Calculated properties

We ran DFT-r2SCAN on PbCu2MgSe4 (I-4, tetragonal) and found that its energy of the cheapest swap of two unlike atoms is -0.04 eV.
When Ag5GeO4 (P2_1/c, monoclinic) is calculated with DFT-HSE06, the magnetic moment is 0.0 μB/atom.
When the (100) facet of BiO(NO3) (Aem2, orthorhombic) is calculated with band alignment in G0W0 (on r2SCAN's bands), the ionisation energy by G0W0 is 9.67 eV and the electron affinity by G0W0 at the most stable face is 4.53 eV.
When Pd4Cu5Ge (P-1, triclinic) is calculated with DFT-r2SCAN, the adsorption energy of H2O by r2SCAN is -0.41 eV, the adsorption energy of NH3 by r2SCAN is -0.74 eV and the adsorption energy of H2O less that of NH3 by r2SCAN is 0.333 eV.
We ran DFT-r2SCAN on Gd3Co4Ge4 (I-43m, cubic) and found that its shear modulus is 53 GPa and its Young's modulus is 137 GPa.
When PrHf2F11 (Ibam, orthorhombic) is calculated with DFT-r2SCAN, the volume is 15 Å³/atom.
When Y2AlGe3 (Pnma, orthorhombic) is calculated with DFT-PBEsol, the formation energy is -0.7 eV/atom.
When RbZnBr3 (C2/c, monoclinic) is calculated with r2SCAN+rVV10, the calculated band gap is 3.6 eV.
We ran DFT-r2SCAN on Nb2Se (C2/m) and found that its volume is 19 Å³/atom. As measured, Nb2Se (C2/m) has a volume of 18.51 Å³/atom (diffraction).
We ran DFT-HSE06 on MgHgSe2 (Pmn2_1, orthorhombic) and found that its calculated least direct gap is 1.32 eV, its calculated band gap with spin-orbit coupling is 1.25 eV, its density is 5.71 g/cm³ and its energy above competing phases is 10 meV/atom.
When Mg3V2O8 (Cmce, orthorhombic) is calculated with r2SCAN+rVV10, the volume is 11 Å³/atom.
We ran r2SCAN+rVV10 on CsAsF6 (R-3, rhombohedral) and found that its formation energy is -2.7 eV/atom.
When the (110) facet of Ti2FeRu4RhB2 (P4/mbm, tetragonal) is calculated with DFT-r2SCAN, the surface energy is 2.6 J/m2.
When interstitial N in Rh17S15 (Pm-3m) is calculated with DFT-r2SCAN, the binding energy of one added N atom is -2.48 eV, the volume that one added N atom takes up is 10.9 Å³ and the change of the cell's net moment with one N atom added is 0.00 μB.
We ran r2SCAN+rVV10 on ZrSI (Pmmn, orthorhombic) and found that its bulk modulus is 32 GPa.
We ran DFT-HSE06 on Ge2AsS2 (C2/m, monoclinic) and found that its calculated band gap is 0.0 eV.